Simulation summary

Formula & Space group & System & Method & Result & lab value \\
\hline
TlBe$_2$I$_5$ & P31m, no. 157 & - & PBE & theoretical E$_g$ 3.07 eV & - \\
Rb$_4$MgHgTe$_4$ & I222, no. 23 & - & PBE & theoretical density 4.18 g/cm³; formation energy ΔE$_{cp}$ relative to the most competing phases -49 meV per atom; E$_{coh}$ per atom 2.35 eV atom⁻¹ & - \\
CaSiN$_2$ & I$\bar{4}$2d, no. 122 & gap: HSE06, wavelength: 589, thickness: 500 & an independent-particle absorption spectrum (r2SCAN, shifted to HSE06's gap) & theoretical absorption onset offset E$_{onset}$ − E$_g$ 0.18 eV; variation of the optical absorption onset with polarisation 0.02 eV; absorption coefficient at 589 nm 0.00 per μm; theoretical maximum solar cell efficiency for a film 500 nm thick 0.0 %; Abbe no. 34.4 & - \\
Ca2Co2O5 & Ima2 & - & r2SCAN & volume per atom 11.8 A^3/atom & Ca2Co2O5 (Pbcm): volume 12.01 Å³/atom (300 K, diffraction) \\